According to revPBE, the (11-20) surface of Ta2BP (R-3m) (5.0 Å film) has a computed band gap of 0.0 eV.
According to PBEsol, the tetragonal LiBeAs(001) surface (P4/nmm) (film 6.1 angstroms in thickness) has a computed band gap of 1.2 eV.
Experiment gives MgZn2O3 (alloy, P63mc) a band gap of 3.99 eV (film, optical transmission). At the HSE06@PBE level, monoclinic MgZn2O3 (Cm) shows a computed band gap of 3.4 eV.
According to LDA, the monoclinic Be2CdZnTe3Se(010) surface (Cm) (film 10.3 angstroms in thickness) has a computed band gap of 1.9 eV.
In the lab, bulk Co (A1, Fm-3m) shows a band gap of 0 eV (metallic, no gap). According to revPBE, the cubic Co(001) surface (Fm-3m) (film 15.6 angstroms in thickness) has a computed band gap of 0.0 eV.
According to HSE06@PBE, a 2D form of Sn3S5Se has a computed band gap of 2.2 eV.
According to HSEsol, the monoclinic In3GaN4(010) surface (Cm) (film 3.4 angstroms in thickness) has a computed band gap of 2.2 eV.
In the lab, Al0.2Ga0.8As (alloy, F-43m) shows a band gap of 1.7 eV (film, host layers of quantum well solar cell). At the AM05 level, the (010) surface of Ga4AlAs5 (Cm) (4.1 Å film) shows a computed band gap of 1.8 eV.